Calculated properties

With rev-vdW-DF2, we obtain for orthorhombic WPtSe4 (Pmn21, no. 31) a volume of 21 Å³ per atom.
With DFT (PBEsol), we obtain for rhombohedral ScBiFe2O6 (R3, no. 146) (FM) a volume of 11 Å³ per atom.
Calculations on trigonal Pb3C2Ge (P3m1, no. 156) (at a pressure of 1 GPa) with DFT (PBEsol) yield a volume of 22 Å³ per atom.
Calculations on rock-salt ScP (Fm-3m) (at 12 GPa) with MACE-MPA-0 (machine-learned potential) yield a volume of 17 Å³ per atom. When ScP (Fm-3m) at ambient pressure is measured, the volume is 18.74 Å³/atom (diffraction).
Calculations on cubic perovskite BaTiO3 with DFT (PBEsol) yield a volume of 13 Å³ per atom. Experimentally, it has a volume of 12.87 Å³/atom (diffraction).
With DFT (PBE), we obtain for orthorhombic SnGe (Imm2, no. 44) (under biaxial strain of -0.5% in the (001) plane) a volume of 30 Å³ per atom.
Calculations on rhombohedral GeGa2Te4 (R3m, no. 160) (under biaxial strain of +0.8% in the (0001) plane) with DFT (LDA) yield a volume of 26 Å³ per atom.
Calculations on tetragonal Zr4CAs4 (I4/mmm, no. 139) (under biaxial strain of -2.4% in the (001) plane) with DFT (PBEsol) yield a volume of 25 Å³ per atom.
Calculations on monoclinic CoNi3Ge2Si2 (Pm, no. 6) with PET-OMat-S (machine-learned potential) yield a volume of 13 Å³ per atom.
With PET-OMat-S (machine-learned potential), we obtain for trigonal Cd2PCl (P3m1, no. 156) a volume of 29 Å³ per atom.
With MACE-MPA-0 (machine-learned potential), we obtain for orthorhombic In2Ga2AlN5 (Imm2, no. 44) (under biaxial strain of -1% in the (001) plane) a volume of 13 Å³ per atom.
Calculations on 3R-MoSe2 (R3m) (-0.5% biaxial strain in the (0001) plane) with DFT (LDA) yield a volume of 20 Å³ per atom.